Simulation summary

According to GGA-PBEsol, HP3-SiS2 has a lattice parameter a of 5.499 Å, a lattice constant c of 8.606 Å, a calculated density of 2.353 g/cm3, a mean NN distance of 2.141 Å, a shortest bond length from Si to its first coordination sphere of 2.141 Å and a longest Si bond length in the first coordination shell of 2.141 Å. When it is measured, a = 5.42, c = 8.718 Å (diffraction). When SiS2 (Ibam) is measured, the density is 2 g/cm³.
At the AM05 level, cubic SrF2 shows a theoretical band gap of 7.10 eV.
At the PBEsol on HSE06 bands+SOC level, InGaN2 (space group P3m1, #156) shows an electron mobility averaged over all directions at 300 K of 1781 cm²/Vs, a 300 K electron mobility parallel to the basal plane of 1708 cm²/Vs, a c-axis component of the electron mobility tensor at 300 K of 1925 cm²/Vs, a p-type carrier mobility at 300 K (orientational average) of 49.24 cm²/Vs and a 300 K ab-plane hole mobility μ_h of 57.17 cm²/Vs.
According to SCAN, NbCu (space group P6_3/mmc, #194) has a volume of 16.0 A^3/atom.
At the GGA-PBEsol level, Ru4TiAl3 (space group Im-3m) shows a volume of 13.4 A^3/atom.
At the PET-OMat-S (machine-learned potential) level, hexagonal InGaO3 (space group P6_3/mmc, #194) shows a lowest Γ-point phonon frequency excluding acoustic modes (imaginary reported as negative) of 81.20 1/cm, a mean κ_lat (T = 300 K) of 16.83 W/mK, a 300 K lattice thermal conductivity (LTC) transverse to the c axis of 18.14 W/mK, a c-axis lattice thermal conductivity at 300 K of 14.22 W/mK and a κ_l,avg (300 K, no isotope scattering) of 16.90 W/mK.
At the LDA level, SrBe2N2 (space group I4/mcm, #140) shows a theoretical band gap of 1.94 eV.
At the GGA-PBEsol level, 3C-SiC (space group F-43m, #216) (+1% [001] uniaxial strain) shows a CBM effective mass of 0.29 m_e. When unstrained SiC (3C, F-43m) is measured, the electron mass is 0.32 m_e (conductivity).
According to GGA-PBEsol, ZrPtGe (space group F-43m, #216) (-2% equibiaxial strain in (111)) has a theoretical direct gap E_g,dir of 1.745 eV.
According to LAK, fcc Pb has a N(E) within ~0.4 eV of E_F of 0.474 states/eV per atom.
At the GGA-PBEsol level, LiIrAl2 (space group Fm-3m, #225) shows a K_0 of 146 GPa.
At the GGA-PBE level, rock-salt BaO (space group Fm-3m, #225) shows a volume of 21.9 A^3/atom.
According to RPBE, Li8Se3O (space group Pm-3m) (remark: doubtful: it includes the strain energy of another functional's geometry) has a formation energy referenced to the Fm-3m phases of Li2O and Li2Se of 112.1 meV atom⁻¹.
According to r²SCAN, LuLi (space group Pm-3m, #221) has an elastic stiffness coefficient c44 of 29.59 GPa, an unscreened plasma energy averaged over polarisation directions of 4.064 eV, a directionally averaged resistivity–mean free path product of 13.37 10⁻¹⁶ Ω m², a Poisson's ratio ν_H in the Hill approximation of 0.235, a polycrystalline P-wave velocity of 3.177 km/s and a transverse elastic wave velocity in the polycrystal of 1.870 km/s.
According to GGA-PBEsol, L12 Ni3Ge (at p = 12 GPa) has a volume of 10.4 A^3/atom.
According to GGA-PBEsol, NaTiS2 (space group R-3m, #166) has a lattice parameter a of 3.475 Å, a lattice constant c of 20.10 Å, a calculated density of 3.200 g/cm3 and a mean NN distance of 2.540 Å. When it is measured, a = 3.469, c = 20.58 Å (diffraction).
At the PET-OMat-S (machine-learned potential) level, ScYAl2N4 (space group R3m) shows a lowest Γ-point phonon frequency excluding acoustic modes (imaginary reported as negative) of 126.2 1/cm, a mean κ_lat (T = 300 K) of 5.381 W/mK, a 300 K lattice thermal conductivity (LTC) transverse to the c axis of 5.945 W/mK and a κ_l,avg (300 K, no isotope scattering) of 5.382 W/mK.
According to GGA-PBEsol, hcp Sc (space group P6_3/mmc, #194) has an elastic stiffness coefficient c13 of 29.74 GPa, an elastic stiffness coefficient c33 of 106.1 GPa, an elastic stiffness coefficient c44 of 32.36 GPa, an unscreened plasma energy averaged over polarisation directions of 3.946 eV, an intraband plasma frequency ω_p (E ∥ ab) of 3.220 eV and an intraband plasma energy for polarisation parallel to the c axis of 5.096 eV. Experiment gives it a C13 of 29.4 GPa (single crystal), a C33 of 105.1 GPa (α, close-packed hexagonal, single crystal, 300 K) and a C44 of 27.5 GPa (single crystal, 300 K).
At the GGA-PBEsol level, Heusler YPd2Pb shows a theoretical band gap of 0.00 eV. Measurements on YPd2Pb (Fm-3m) find a band gap of 0 eV (BiF3 type, a metal, no gap).
At the r²SCAN level, AlB2-type YB2 (-1.2% equibiaxial strain in (0001)) shows a volume of 11.9 A^3/atom. When unstrained YB2 (P6/mmm) is measured, the volume is 12.12 Å³/atom (diffraction).
According to r²SCAN, D022 VAl3 (space group I4/mmm, #139) (+2% equibiaxial strain in (001)) (remark: doubtful) has a N(E) within ~0.2 eV of E_F of 0.168 states/eV per atom.
According to GGA-PBEsol, L12 ScGa3 (-2.25% equibiaxial strain in (111)) has a volume of 16.2 A^3/atom. When unstrained ScGa3 (Pm-3m) is measured, the volume is 17.17 Å³/atom (diffraction).
At the PET-OMAD-S (machine-learned potential) level, GaBPSb (space group P3m1) (remark: without LO-TO splitting) shows a maximum zone-center phonon frequency (no LO-TO splitting) of 662 1/cm.
According to PET-OMAD-S (machine-learned potential), ThCr2Si2-type LaIr2Si2 has an elastic stiffness coefficient c44 of 110.8 GPa, a Poisson's ratio ν_H in the Hill approximation of 0.227, a polycrystalline P-wave velocity of 5.110 km/s, a transverse elastic wave velocity in the polycrystal of 3.038 km/s and a Debye temperature from elastic constants of 387.6 K.
According to PET-OMAD-S (machine-learned potential), SrCaPd4P4 (space group Cmmm, #65) has a volume of 16.7 A^3/atom.
At the PET-OMAD-S (machine-learned potential) level, matlockite-type PbFI shows an arithmetic mean of the Voigt and Reuss shear moduli of 8.02 GPa, a polycrystalline Young's modulus (Hill) of 20.11 GPa, an elastic stiffness coefficient c11 of 49.15 GPa, an elastic stiffness coefficient c12 of 13.87 GPa, an elastic stiffness coefficient c13 of 5.36 GPa and an elastic stiffness coefficient c33 of 10.66 GPa.
At the GGA-PBEsol level, TiAl2Ru3 (space group P4/mmm) shows an elastic stiffness coefficient c33 of 370.6 GPa, an elastic stiffness coefficient c44 of 99.98 GPa, a Poisson's ratio ν_H in the Hill approximation of 0.290, a polycrystalline P-wave velocity of 6.681 km/s, a transverse elastic wave velocity in the polycrystal of 3.633 km/s and a Debye temperature from elastic constants of 506.7 K.
At the GGA-PBEsol level, MgZn2O3 (space group I-4m2, #119) (+1% equibiaxial strain in (100)) shows a lattice constant c of 13.66 Å, a calculated density of 4.693 g/cm3, a mean NN distance of 1.978 Å, a shortest bond length from Zn to its first coordination sphere of 1.982 Å, a longest Zn bond length in the first coordination shell of 1.988 Å and a strain along the (100) plane normal of -0.901 %.
At the r²SCAN level, AlB2-type TaB2 (space group P6/mmm, #191) (at p = 8 GPa) shows a basal-plane ρλ of 5.717 10⁻¹⁶ Ω m² and a product of resistivity and electron mean free path along the c direction of 5.336 10⁻¹⁶ Ω m².
According to LDA, K4ZnP2 (space group R-3m, #166) has a volume of 31.5 A^3/atom. Experiment gives it a volume of 34.53 Å³/atom (diffraction).
At the LDA level, AlH3 (space group R-3c, #167) (at p = 6 GPa) shows a theoretical direct gap E_g,dir of 3.014 eV. Measurements on AlH3 (R-3c) at ambient pressure find an optical gap of 3.72 eV (powder, UV-vis diffuse reflectance absorption edge).
At the GGA-PBEsol level, B1 MgS shows an arithmetic mean of the Voigt and Reuss shear moduli of 54.96 GPa, a polycrystalline Young's modulus (Hill) of 133.6 GPa, an elastic stiffness coefficient c11 of 153.1 GPa, an elastic stiffness coefficient c12 of 40.96 GPa and an elastic stiffness coefficient c44 of 54.22 GPa.